DFT-HSE06 predicts that the (100) surface of CaAg2GeSi in I4mm (4.3 Å film) has a computed band-gap energy of 0.00 eV. HISS gives the (11$\bar{2}$0) facet of trigonal RuTlTeO$_{6}$ in P312 (5.3 Å film) (remark: doubtful) a computed band-gap energy of 1.43 eV. DFT-r2SCAN predicts that the (0 1 0) facet of monoclinic ordered Hg$_{0.5}$Zn$_{0.5}$Se in Cm (6.2 Å film) has a computed band-gap energy of 1.50 eV. RS-DDH predicts that tetragonal YScCu$_{2}$O$_{2}$Se$_{2}$ in P4mm has a computed band-gap energy of 2.03 eV. HISS gives monoclinic ZrSn$_{2}$S$_{4}$Se$_{2}$ in C2/m a computed band-gap energy of 1.56 eV. BEEF-vdW predicts that an ultrathin sheet of monoclinic ZrSn$_{2}$PtSe$_{8}$ in C2 (1 layer) has a computed band-gap energy of 0.79 eV. DFT-HSE06 predicts that the (1 0 0) facet of tetragonal Mg$_{2}$CdZnO$_{4}$ in I$\bar{4}$2m (11.8 Å film) has a computed band-gap energy of 0.98 eV. sX-LDA predicts that the (1 1 0) facet of monoclinic Ca$_{2}$Nb$_{2}$O$_{7}$ in C2/m (5.5 Å film) has a computed band-gap energy of 5.22 eV. As measured, bulk Ca2Nb2O7 (phase not stated) has a band gap of 4.3 eV (powder). DFT-HSE06 gives the (1 0 0) facet of tetragonal Ti$_{6}$MoCu in I4/mmm (4.3 Å film) a computed band-gap energy of 0.00 eV. DFT-r2SCAN gives the (0 1 0) facet of triclinic Cu$_{3}$Nb$_{2}$O$_{8}$ in P$\bar{1}$ (9.6 Å film) (remark: not the ground state) a computed band-gap energy of 0.00 eV. As measured, Cu3Nb2O8 (P-1) has a band gap of 2.5 eV (film, 145 nm, 295 K, UV-vis absorption edge). vdW-DF2 gives ZnHgS2 in Pmc21 a computed band-gap energy of 0.44 eV. HISS predicts that rhombohedral Sc$_{2}$SbTe in R$\bar{3}$m has a computed band-gap energy of 0.00 eV. v2-sregTM predicts that rhombohedral ScPd$_{3}$Au$_{3}$ in R$\bar{3}$ has a computed band-gap energy of 0.00 eV. DFT-HSE06 predicts that NpAsS in P4/nmm has a computed band-gap energy of 0.00 eV. DFT-HSE06 gives the (0 0 1) facet of orthorhombic VPtB in Cmcm (4.4 Å film) a computed band-gap energy of 0.00 eV. DFT-r2SCAN predicts that the (1 0 0) facet of monoclinic In$_{2}$GaAl$_{2}$As$_{5}$ in C2 (9.2 Å film) has a computed band-gap energy of 1.09 eV.